{"compound": "MgTiN2", "space_group": "R-3m", "system": "at 4.5 GPa", "method": "HSE06", "theoretical band gap [eV]": 1.28}
{"compound": "Zn2Ga2O5", "space_group": "R3m, No. 160", "system": "(10-10)-plane biaxial strain: -1.5%", "method": "HSE06", "theoretical band gap [eV]": 3.06}
{"compound": "TeS2", "space_group": "C2", "system": "+3.6% biaxial strain in the (100) plane", "method": "evGW0@PBEsol", "theoretical band gap [eV]": 1.45}
{"compound": "MnGa4", "space_group": "Im-3m, No. 229", "system": "(001)-plane biaxial strain: +2%", "method": "HISS", "theoretical band gap [eV]": 0.00, "measured": "unstrained MnGa4 (Im-3m): band gap = 0 eV (a metal, no gap)"}